DFT results

Compound; Space group; Case; Method; Remark; Result; experimental value
GdScTe₂; R3̄m; -; SevenNet-0 (machine-learned potential); -; "arithmetic mean of the Voigt and Reuss shear moduli 22.96 GPa; VRH Young's modulus 60.95 GPa; stiffness matrix element C11 95.10 GPa; stiffness matrix element C12 32.32 GPa; stiffness matrix element C13 51.96 GPa; stiffness matrix element C33 67.39 GPa"; -
GeSi₃; P6̄m2; (112̄0) biaxial strain, ε = +1.5%; Tersoff (force field); -; cell volume per atom 21 A^3/atom; -
CdZn₄O₅; R3m; -; DFT-r2SCAN; doubtful: it includes the strain energy of another functional's geometry; E_f -1.5 eV atom⁻¹; -
hexagonal GST-225; -; ε = +2% along [112̄0], all other strain components zero; rev-vdW-DF2; doubtful: the gap is so narrow that the bands may be inverted; conduction-band effective mass 0.10 m_e; -
Ac₂ZnSn; Fm3̄m; (001) biaxial strain, ε = +0.5%; DFT-r2SCAN; -; cell volume per atom 33 A^3/atom; -
In₄GaAlAs₆; P3m1; -; MACE-MPA-0 (machine-learned potential); -; cell volume per atom 28 A^3/atom; -
CaSrSn2O6; Fm-3m; -; DFT (LDA); -; hole effective mass (harmonic mean over directions) 0.980 m_e; -
Ge₇Si; Amm2; -; DFT-HSE06; -; computed band gap Eg 0.5 eV; -
Ta₂MoOs; Fm3̄m; -; DFT-PBE; -; "cell length a 6.408 angstrom; ρ_calc 16.36 g/cm^3; average distance from each atom to its closest neighbor 2.775 angstrom; d_min(Mo–first shell) 2.775 angstrom; d_max from Mo to its first coordination shell 2.775 angstrom"; -
NbPF; P-6m2; -; PBE+D3(BJ); -; "ρ_calc 5.112 g/cm^3; average distance from each atom to its closest neighbor 2.415 angstrom; cell length a 2.895 angstrom; cell length c 12.79 angstrom; mean distance between the fluorine site and the 3 closest atoms 2.237 angstrom"; -
WC-type molybdenum mononitride; P6̄m2; -; DFT (LDA); -; cell volume per atom 10 A^3/atom; MoN (P63mc): volume 10.01 Å³/atom (diffraction)
SrTiO3; R3m; -; GW (G0W0@PBE); -; computed minimum direct band gap 4.169 eV; SrTiO3 (cubic perovskite): smallest direct gap 3.75 eV (Γ-Γ)
TiZr₂; P6₃/mmc; -; DFT-PBE; -; magnetization M 0.5 μB per atom; -
MgGeSn2O6; R3; -; DFT (LDA); -; computed minimum direct band gap 2.076 eV; -
manganese(II) selenide; Pmc2₁; under uniaxial strain of -2% in the [100] direction; DFT (LDA); -; "cell length a 3.868 angstrom; cell length b 6.661 angstrom; cell length c 6.646 angstrom; ρ_calc 5.194 g/cm^3; average distance from each atom to its closest neighbor 2.395 angstrom; d_min(Se–first shell) 2.395 angstrom"; unstrained MnSe (cubic, Fm-3m): density 5.45 g/cm³ (298 K)
Ba2CaReS6; I4/m; -; PET-OMAD-S (machine-learned potential); -; cell volume per atom 24 A^3/atom; -